At the HSE06 level, ScAuO$_{2}$ in P6$_{3}$/mmc shows a calculated smallest direct gap of 3.092 eV. According to PBEsol, In$_{2}$AlAs$_{2}$Sb in I$\bar{4}$m2 (remark: without LO-TO splitting) has a highest zone-center phonon of 324 cm⁻¹. At the PET-OMat-S (machine-learned potential) level, c-BN (+3% [110] uniaxial strain) shows a mean lattice thermal conductivity at 300 K of 653.5 W/(m K) and a mean lattice thermal conductivity at 300 K with a single isotope of each element of 1345 W/(m K). Experimentally, unstrained BN (cubic, F-43m) has a thermal conductivity of 748 W/(m K) (300 K). At the PBEsol+SOC level, Ca3SnN in Pm-3m shows a calculated band gap of 0.00 eV. According to PET-OMat-S (machine-learned potential), ZrC$_{2}$ in P6/mmm has a volume of 10.0 Å³ per atom. According to MS2, layered LiRhO$_{2}$ in R$\bar{3}$m (-2% (0001) biaxial strain) has a calculated smallest direct gap of 2.256 eV. At the optB88-vdW level, half-Heusler TiPtGe in F$\bar{4}$3m shows a formation energy of -0.85 eV per atom. At the PBEsol+SOC level, ordered Ge$_{0.25}$Si$_{0.75}$ in P3m1 (remark: doubtful: the gap is so narrow that the bands may be inverted) shows a hole mass (harmonic mean over directions) of 0.204 m_e. At the MS2 level, GaBAs$_{2}$ in P$\bar{4}$m2 (+2.4% (001) biaxial strain) shows a volume of 18.5 Å³ per atom. According to PBEsol, ε-TiH$_{2}$ in I4/mmm (at 5 gigapascals) has a lattice constant a of 3.153 Å, a lattice constant c of 4.070 Å, a density of 4.095 g/cm³, a mean distance to the nearest neighbour of 1.876 Å, a shortest distance from H to its first shell of neighbours of 1.876 Å and a longest distance from H to its first shell of neighbours of 2.229 Å. In the lab, TiH2 (I4/mmm) at ambient pressure shows a = 3.163, c = 4.391 Å. In the lab, TiH2 (tetragonal, I4/mmm) at ambient pressure shows a density of 3.9 g/cm³. At the r²SCAN level, AlB2-type LuB$_{2}$ shows a volume of 11.1 Å³ per atom. In the lab, it shows a volume of 11.26 Å³/atom (diffraction). At the PBE level, rock-salt CsBr in Fm-3m shows a bulk modulus of 10 GPa. When CsBr (Pm-3m) is measured, the bulk modulus is 16.7 GPa. According to PBEsol, VMoC in P3m1 has a volume of 11.4 Å³ per atom. According to PBEsol, corundum-type Ga$_{2}$O$_{3}$ (at 6 gigapascals) has an elastic constant C33 of 365.7 GPa, an elastic constant C44 of 89.68 GPa, a Poisson's ratio (Hill average) of 0.317, a longitudinal speed of sound in a polycrystal of 7.619 km/s, a transverse speed of sound in a polycrystal of 3.942 km/s and an elastic Debye temperature of 620.6 K. Experimentally, Ga2O3 (C2/m) at ambient pressure has a Debye temperature of 738 K. Experimentally, Ga2O3 (β, C2/m) at ambient pressure has a Poisson's ratio of 0.295 (298 K, Voigt average of measured single-crystal stiffnesses). According to PBEsol, TaMo in P4/nmm (2 + 2 superlattice) has a density of states within about 0.4 eV of the Fermi level of 0.623 states/eV per atom, a Drude plasma energy (mean over directions) of 7.630 eV, a Drude plasma energy (in the basal plane) of 7.776 eV, a Drude plasma energy (along c) of 7.330 eV, a resistivity times mean free path, ρλ (mean over directions) of 7.118 10⁻¹⁶ Ω m² and a resistivity times mean free path, ρλ (in the basal plane) of 6.816 10⁻¹⁶ Ω m². At the PBEsol level, SrAg in P4/mmm shows a density of states within about 0.4 eV of the Fermi level of 0.680 states/eV per atom and a highest zone-centre vibration of the computed cell of 126.0 cm⁻¹.